KGeSiH [C2/m, No. 12] | hybrid DFT (HSE06) | calculated band gap 1.63 eV
thorium nitride chloride [P4/nmm, No. 129] | r2SCAN+rVV10 | volumetric mass density 8.10 g/cm^3 | energy relative to the most stable decomposition products -327 meV/atom | atomization energy per atom 6.67 eV atom⁻¹
Tl₄Sn₂SiO₃(PO₄)₂ [P2₁, No. 4] | r2SCAN+rVV10 | E_form -1.91 eV atom⁻¹
Be₂PtSe₃ [Cc, No. 9] | DFT (r2SCAN) | cell volume per atom 18.6 Å³ per atom
Ti4Mo3Zn [R-3m] | DFT (r2SCAN) | calculated band gap 0.00 eV
RbSnF₃ [Pmmn, No. 59] | hybrid DFT (HSE06) | calculated band gap 4.54 eV
Hg3GeF6 [P2/m] | DFT (r2SCAN) | calculated Kane energy E_P of the lowest direct interband transition 4.19 eV
Lu₂AgBiTe₂ [P3̄m1, No. 164] | r2SCAN+rVV10 | volumetric mass density 8.99 g/cm^3 | energy relative to the most stable decomposition products 138 meV/atom | atomization energy per atom 4.25 eV atom⁻¹
vacancy-ordered double perovskite rubidium hexachlorotellurate [Fm3̄m, No. 225] | hybrid DFT (HSE06) | calculated smallest valence-to-conduction band separation at the same k-point 3.43 eV
LiPd [I4₁/amd, No. 141] | DFT (r2SCAN) | E_form -0.33 eV atom⁻¹
AcRu₂As₂ [I4/mmm, No. 139] | r2SCAN+rVV10 | E_form -0.84 eV atom⁻¹
CsBaIF2 [I4mm] | hybrid DFT (HSE06) | calculated smallest valence-to-conduction band separation at the same k-point 5.39 eV
ZrIrSb [F-43m] | r2SCAN+rVV10, averaged at 300 K | average hole effective mass 0.59 m₀
BiAsTe₂Se [R3m, No. 160] | r2SCAN+rVV10 | frequency of the softest optical mode at the Brillouin-zone center 48 cm^-1 | top of the phonon spectrum at Γ with the LO–TO correction applied 196 cm^-1 | average frequency ω_avg of the polar lattice vibrations 56 cm^-1
K₂NiS₂ [Cmc2₁, No. 36] | r2SCAN+rVV10 | E_form -1.01 eV atom⁻¹
LiInI [C2/m, No. 12] | r2SCAN+rVV10 | E_form -0.82 eV atom⁻¹
Ba₂ZnSe₃ [Pnma, No. 62] | DFT (r2SCAN) | net magnetization 0.00 μB/atom
rhabdophane-type neodymium phosphate | DFT (r2SCAN) | cell volume per atom 15.6 Å³ per atom; vs experiment: NdPO4 (P21/c): volume 12.14 Å³/atom (diffraction)
LiBiOTe [P3m1, No. 156] | vdW-DF3-opt2 | E_form -0.94 eV atom⁻¹
CaCu₄Al [Cmmm, No. 65] | DFT (r2SCAN) | volumetric mass density 5.79 g/cm^3 | energy relative to the most stable decomposition products 0 meV/atom | atomization energy per atom 3.75 eV atom⁻¹ | electronic DOS g(E_F) 0.46 per eV per atom
Au3TlSi [Pm-3m] | DFT (r2SCAN) | cell volume per atom 22.8 Å³ per atom
beta-HgS [F-43m] | PBEsol, Reuss's bound at 300 K | B_R (300 K, PBEsol) 59.2 GPa; vs experiment: HgS (cinnabar, P3121): bulk modulus 19.4 GPa (diamond-anvil powder XRD)
Li₃TaSe₄ [P4̄3m, No. 215] | r2SCAN+rVV10 | E_form -1.13 eV atom⁻¹
LiPt [P63/mmc] | DFT-PBEsol | electrical resistivity at 300 K 4.3 micro-ohm cm